Calculated properties

Calculations on H2Mg3O4 [P-3m1, #164] with HSE06 yield a computed minimum direct energy gap of 5.99 eV.
Calculations on LN-type zinc metastannate with r2SCAN yield a computed minimum direct energy gap of 2.00 eV. In experiments on ZnSnO3 (R3c), the band gap is 3.4 eV.
With HSE06, we obtain for Cd2Cl6Pb [P-31m, #162] a computed minimum direct energy gap of 4.56 eV.
Calculations on Li4O8Sn3 [R-3m, #166] with r2SCAN yield a computed minimum direct energy gap of 2.81 eV.
Calculations on Cs2Li3Br5 [C2/m] with HSE06 yield a computed minimum direct energy gap of 5.70 eV and a computed fundamental gap including spin–orbit effects of 5.57 eV.
With HSE06, we obtain for antifluorite magnesium germanide a computed minimum direct energy gap of 1.75 eV. When it is measured, the smallest direct gap is 1.64 eV.
Calculations on fersmite (calcium metaniobate) with HSE06 yield a computed minimum direct energy gap of 5.54 eV, a density ρ of 4.71 g/cm³ and a ΔE vs. competing phases of -34 meV/atom. Experimentally, CaNb2O6 (Pbcn) has a density of 4.72 g/cm³.
Calculations on TiO(SO4)·H2O [P212121] with HSE06 yield a computed minimum direct energy gap of 4.26 eV.
With HSE06, we obtain for AlBeNa3O8Si2 [P2_12_12, #18] a computed minimum direct energy gap of 6.22 eV.
Calculations on PbTe (lead telluride) [P6_3/mmc, #194] with HSE06 yield a computed minimum direct energy gap of 0.45 eV. Experimentally, PbTe (rocksalt, Fm-3m) has a smallest direct gap of 0.32 eV (300 K).
Calculations on Ag3P11 [Cm, #8] with HSE06 yield a computed minimum direct energy gap of 1.86 eV and a computed fundamental gap including spin–orbit effects of 1.44 eV.
Calculations on Cd2MnTe3 [I-4m2, #119] with HSE06 yield a computed minimum direct energy gap of 2.09 eV and a computed fundamental gap including spin–orbit effects of 1.88 eV.
Calculations on SrZrSe3 (strontium zirconium selenide) [Pnma, #62] with HSE06 yield a computed minimum direct energy gap of 0.83 eV and a computed fundamental gap including spin–orbit effects of 0.78 eV.
Calculations on calcium ferrite-type strontium indate with HSE06 yield a computed minimum direct energy gap of 3.59 eV. In the lab, SrIn2O4 (Pnma) shows a band gap of 3.8 eV (orthorhombic, powder, UV-vis diffuse reflectance).
Calculations on Cd4Se3S [P-43m] with HSE06 yield a computed minimum direct energy gap of 1.64 eV and a computed fundamental gap including spin–orbit effects of 1.52 eV.
With HSE06, we obtain for B-tantalum pentoxide a computed minimum direct energy gap of 4.94 eV and a computed fundamental gap including spin–orbit effects of 4.70 eV. When Ta2O5 (Amm2) is measured, the band gap is 4.0 eV (powder, diffuse reflectance). When Ta2O5 (phase not stated) is measured, the band gap is 3.9 eV.
With HSE06, we obtain for CuInMg2Se4 [Cm, #8] a computed minimum direct energy gap of 1.03 eV.
With HSE06, we obtain for AsNaO4Sr [P6_1, #169] a computed minimum direct energy gap of 5.57 eV.
With HSE06, we obtain for BaI3Na [P2_1/c, #14] a computed minimum direct energy gap of 4.67 eV.
Calculations on NiWO4 [P2/c] with HSE06 yield a computed minimum direct energy gap of 4.20 eV, a density ρ of 7.94 g/cm³ and a ΔE vs. competing phases of -46 meV/atom. As measured, NiWO4 (P2/c) has a smallest direct gap of 3.0 eV (nanostructure, UV-Vis-NIR absorbance).
With HSE06, we obtain for antifluorite lithium telluride [Fm-3m, #225] a computed minimum direct energy gap of 4.04 eV.
With HSE06, we obtain for ClCrTe [P3m1, #156] a computed minimum direct energy gap of 2.52 eV.
With HSE06+D3, we obtain for CuGaTe4Zn2 [I-4, #82] a computed minimum direct energy gap of 1.66 eV, a computed fundamental gap including spin–orbit effects of 1.37 eV, a density ρ of 5.98 g/cm³ and a ΔE vs. competing phases of 6 meV/atom.
With HSE06, we obtain for V2Si2O7 [P-1] a computed minimum direct energy gap of 3.25 eV, a density ρ of 3.80 g/cm³ and a ΔE vs. competing phases of 61 meV/atom.